DFT results

At the HSE12s level, Ir1 Nb1 [P4/mmm, tetragonal] shows a softest optical mode frequency at q = 0 (negative if unstable) of 151.1 1/cm.

At the DFT-r2SCAN level, Ni2 Si2 Sr1 [I4/mmm, tetragonal] shows a mean atomic volume of 17 Å³/atom.

At the DFT-PBEsol level, TiRhP [F-43m] shows a C44 of 87.01 GPa, a Voigt-Reuss-Hill Poisson ratio ν_VRH of 0.347, a longitudinal sound velocity vl (polycrystalline) of 6.476 km s⁻¹, an isotropic aggregate VS of 3.131 km s⁻¹ and a θD from elastic constants of 421.5 K.

At the DFT-r2SCAN level, Ge2 La1 Pd1 Si1 [I4mm, tetragonal] ((100) biaxial strain, ε∥ = +2%, ε⊥ = 0) shows an average nearest-neighbor distance of 2.634 Å, a minimum distance from Ge to its nearest neighbors of 2.531 Å and a distance from Ge to its farthest first-shell neighbor of 2.669 Å.

At the DFT-HSE06 level, Nb2 Te6 Zr1 [P3̄1m, trigonal] (in the unit cell of ZrTi₂Te₆) shows a theoretical bandgap energy of 0.0 eV.

According to optB88-vdW, Fe1 Zr2 [Cmcm, orthorhombic] has a magnetic moment per atom of 0.0 μ_B/atom.

At the DFT (LDA) level, Ga1 Hf1 Ni2 [Fm3̄m, cubic] shows a D(E) averaged from about 0.2 eV below to about 0.2 eV above EF of 0.683 states/eV per atom and a ⟨vF⟩ of 3.643 10⁵ m/s.

According to PET-OMat-S (machine-learned potential), Ti2NbSn [Cmcm] has a bulk modulus B of 123 GPa.

According to DFT-r2SCAN, Al1 B1 Ga4 N6 [R3, rhombohedral] (+2% strain along the [0001] axis, no transverse cell relaxation) (remark: without LO-TO splitting) has a top zone-centre optical mode of 777 1/cm.

At the DFT-r2SCAN level, Zr2TiCu [P4/mmm] shows a mean atomic volume of 19 Å³/atom.

At the DFT-r2SCAN level, Ta5V [P4/mmm] shows a softest optical mode frequency at q = 0 (negative if unstable) of 55.12 1/cm.

At the DFT-PBEsol level, Ge4 Pb3 Sn1 [P3m1, trigonal] shows a bulk modulus B of 43 GPa.

According to PBEsol+D3(BJ), Al1 In1 Te3 [C2/m, monoclinic] (remark: doubtful: it includes the strain energy of another functional's geometry) has an E_f of -0.2 eV atom⁻¹.

According to DFT-PBEsol, ordered ZrNbAl₀.₇₅Ga₀.₂₅ [Amm2, orthorhombic] has a lattice parameter a of 5.446 Å, a b of 5.446 Å, a unit-cell edge length c of 15.23 Å, a ρ of 6.523 g/cm3 and an average nearest-neighbor distance of 2.776 Å.

At the optB88-vdW level, HfZrSe2Te2 [P-3m1] shows a softest optical mode frequency at q = 0 (negative if unstable) of 12.27 1/cm.

At the PET-MAD-S 1.6 (machine-learned potential) level, Mg3Pt2AuGa3 [P-62m] (remark: doubtful: it relaxed to a cell whose proportions differ from the given one's by over 8%) shows a mean atomic volume of 17 Å³/atom.

At the DFT-PBEsol level, Sb1 Ta1 Zn2 [I4̄m2, tetragonal] shows a (ρλ)_avg over directions of 37.06 10⁻¹⁶ Ω m², a (ρλ)_ab of 36.88 10⁻¹⁶ Ω m², an out-of-plane (c-axis) ρλ product of 37.43 10⁻¹⁶ Ω m², a Voigt-Reuss-Hill Poisson ratio ν_VRH of 0.266, a longitudinal sound velocity vl (polycrystalline) of 4.605 km s⁻¹ and an isotropic aggregate VS of 2.600 km s⁻¹.

According to DFT-PBEsol, Al1 B1 P2 [P4̄m2, tetragonal] (at 4 gigapascals) has a softest optical mode frequency at q = 0 (negative if unstable) of 170.0 1/cm.

According to DFT-r2SCAN, Ag1 Co3 Nb1 Ni1 [R3m, rhombohedral] (+0.75% (0001) biaxial strain) has a softest optical mode frequency at q = 0 (negative if unstable) of 119.5 1/cm.

At the DFT-HSE06 level, Ca1 Cu2 Ge1 Te4 [I4̄2m, tetragonal] shows a theoretical direct gap Eg,dir of 1.604 eV.

According to DFT-PBEsol, CdSnS2 [C2/m] has a mean atomic volume of 22 Å³/atom.

Experiment gives unstrained Al1 Zr2 (phase not stated) a band gap of 0 eV (metallic, no gap). According to DFT-HSE06, Al1 Zr2 [I4/mcm, tetragonal] (+1.5% [100] uniaxial strain) has a theoretical bandgap energy of 0.0 eV.

At the MACE-MPA-0 (machine-learned potential) level, Ga1 Pd2 Sc1 [P6₃/mmc, hexagonal] (remark: without LO-TO splitting) shows a top zone-centre optical mode of 206 1/cm.

At the DFT-PBEsol level, Cu3 K1 Li2 P2 [R3̄m, rhombohedral] shows a softest optical mode frequency at q = 0 (negative if unstable) of 82.12 1/cm.

At the vdW-DF-C09 level, ordered GeS₀.₂Se₀.₆Te₀.₂ [R3m, rhombohedral] shows an effective mass of electrons of 0.29 m_e.

According to CHGNet 0.3.0 (machine-learned potential), A15 V3Sn [Pm-3n] (-0.5% biaxial strain in the (001) plane) has an elastic strain energy of 0.319 meV per atom and an average in-plane stress (tensile positive) of -0.668 GPa.

At the DFT-r2SCAN level, ordered In₀.₄Ga₀.₆As₀.₈Sb₀.₂ [R3m, rhombohedral] (-1% (0001) biaxial strain) (remark: without LO-TO splitting) shows a top zone-centre optical mode of 254 1/cm.

When Al4C3 (R-3m) is measured, the band gap is 2.3 eV (single crystal, optical absorption). According to M08-HX, rhombohedral Al₄C₃ has a theoretical bandgap energy of 4.6 eV.

According to DFT-PBEsol, Li2 S3 Si1 [Imm2, orthorhombic] has a static εr of 7.

At the OFR2 level, Ca2 Ge1 Se3 [P3̄m1, trigonal] shows an effective mass of electrons of 0.27 m_e.

According to SevenNet-0 (machine-learned potential), Pt1 Ru1 [P4/mmm, tetragonal] has a mean atomic volume of 15 Å³/atom.

According to HSEsol, Ag3 Bi6 Ni1 Pt2 [R3̄, rhombohedral] has a theoretical bandgap energy of 0.0 eV.